First-principles data

formula; space group; case; functional; remark; result; observed
WSnO4; Pnna; +1.5% biaxial strain in the (001) plane, other dimensions held; hybrid DFT (HSE06); without LO-TO splitting; top optical phonon 996 cm-1; unstrained WSnO4 (Pnna): highest zone-centre phonon = 778 cm⁻¹ (powder, micro-Raman spectroscopy)
Ti3C2Ge; P63/mmc; -0.8% biaxial strain in the (0001) plane; HISS+SOC; -; density of states within about 0.4 eV of the Fermi level 0.249 states/eV per atom; -
MgZn₅S₂Te₄; Cm, No. 8; -; PET-OMat-S+D3(BJ) (machine-learned potential); -; "shear modulus (Hill average) 23.34 GPa; Young's modulus (Hill average) 61.03 GPa; highest zone-centre vibration of the computed cell 333.1 cm⁻¹; energy of mixing from Zn3STe2 and Mg3STe2 in the Imm2 structure -9.070 meV/atom; Poisson's ratio (Hill average) 0.307; longitudinal speed of sound in a polycrystal 4.094 km/s"; -
Ti₂MoGa; P4/mmm, No. 123; -; DFT (PBEsol); -; "elastic constant C13 104.7 GPa; elastic constant C33 229.5 GPa; elastic constant C44 54.08 GPa; Drude plasma energy (mean over directions) 4.233 eV; Drude plasma energy (in the basal plane) 4.560 eV; Drude plasma energy (along c) 3.487 eV"; -
Al2Te5; I4/m; -; DFT-LDA; -; volume 29.6 Å³/atom; -
Pd3Cd; Pmm2; -; DFT-LDA; -; "density of states within about 0.2 eV of the Fermi level 0.837 states/eV per atom; mean Fermi velocity 3.271 10⁵ m/s"; -
Au2AgZn4; R-3m; -; r²SCAN+SOC; -; volume 16.5 Å³/atom; -
HfSnO₄; P2₁/m, No. 11; -; hybrid DFT (HSE06); doubtful: it includes the strain energy of another functional's geometry; energy of formation -2.64 eV/atom; -
Cs2PdClBr3; Amm2; -; SevenNet-0 (machine-learned potential); -; energy of formation -1.38 eV/atom; -
Cd₂SnSe₂S₂; Fmm2, No. 42; -; PET-OMat-S (machine-learned potential); -; volume 29.4 Å³/atom; -
NbMoCN; R3m, No. 160; -; optB86b-vdW; -; "density of states within about 0.2 eV of the Fermi level 0.424 states/eV per atom; mean Fermi velocity 4.839 10⁵ m/s"; -
CePdSb; P63/mmc; -; PET-OMat-S (machine-learned potential); -; volume 24.7 Å³/atom; -
TiRuNiAl; F-43m; -; optPBE-vdW; -; bulk modulus 182 GPa; -
Pt₃Cu; P6₃/mmc, No. 194; -; HSEsol+SOC; -; volume 14.1 Å³/atom; -
HfPt₂Se₅Te; P3m1, No. 156; -2.4% biaxial strain in the (0001) plane; vdW-DF3-opt2; -; volume 22.9 Å³/atom; -
K₄ZnSb₂; R3̄m, No. 166; -; DFT (PBEsol); -; "elastic constant C33 34.45 GPa; elastic constant C44 2.66 GPa; Poisson's ratio (Hill average) 0.312; longitudinal speed of sound in a polycrystal 2.833 km/s; transverse speed of sound in a polycrystal 1.482 km/s; elastic Debye temperature 142.3 K"; -
Ni₂Al; Fd3̄m, No. 227; -; DFT (PBEsol); -; calculated band gap 0.00 eV; -
MgMoSe4; P2/c; -; DFT (r2SCAN); without LO-TO splitting; top optical phonon 278 cm-1; -
K₂HfWO₆; Fm3̄m, No. 225; -; r²SCAN50; -; calculated band gap 6.62 eV; -
Y₂NiZn; Fm3̄m, No. 225; -; PET-OMat-S (machine-learned potential); -; bulk modulus 73 GPa; -
ordered RbBa₀.₅Sr₀.₅Sb; P4̄m2, No. 115; -; DFT (r2SCAN); -; "density 3.724 g/cm³; mean distance to the nearest neighbour 3.580 Å; lattice constant a 5.864 Å; lattice constant c 8.290 Å; mean distance from the Rb site to its 4 nearest neighbours 3.591 Å"; -
CuYGeS₄; I4̄, No. 82; -; hybrid DFT (HSE06); -; calculated band gap 2.06 eV; -
ScGaN2; P-3m1; on the lattice of ScAlN2; hybrid DFT (HSE06); -; calculated smallest direct gap 2.008 eV; -
ZrTaRh₂; P4/mmm, No. 123; -; rev-vdW-DF2; -; "density of states within about 0.2 eV of the Fermi level 0.829 states/eV per atom; mean Fermi velocity 3.355 10⁵ m/s"; -
Al₃BN₃P; P3m1, No. 156; -; DFT (r2SCAN); -; volume 10.9 Å³/atom; -
Ir₂Te; P6₃/mmc, No. 194; -; MACE-MPA-0 (machine-learned potential); doubtful: it relaxed to a cell whose proportions differ from the given one's by over 8%; "shear modulus (Hill average) 42.59 GPa; Young's modulus (Hill average) 116.7 GPa; elastic constant C11 211.6 GPa; elastic constant C12 146.9 GPa; elastic constant C13 118.7 GPa; elastic constant C33 177.5 GPa"; -
Ni₃Se₄O₂; R3, No. 146; -; hybrid DFT (HSE06); doubtful: it includes the strain energy of another functional's geometry; energy of mixing from NiO2 and NiSe2 in the P-3m1 structure 110.1 meV/atom; -
ZrRuBr₆; P31m, No. 157; -; rVV10; -; volume 28.9 Å³/atom; -
Cs₂CaCd₂S₄; C2/m, No. 12; -; DFT (PBEsol); -; bulk modulus 29 GPa; -
Ni₃In₂Ge; P6/mmm, No. 191; -; hybrid DFT (HSE06); -; calculated band gap 0.00 eV; -
TaCuGeSi; P4/nmm, No. 129; -; HSEsol; without LO-TO splitting; top optical phonon 346 cm-1; -
Mo; -; -; DFT (PBEsol); -; "electron-phonon coupling constant λ 0.427; electrons' mean free path at 300 K 12.76 nm"; electron–phonon coupling constant = 0.41 (bcc, by McMillan's formula, Coulomb pseudopotential taken as 0.13)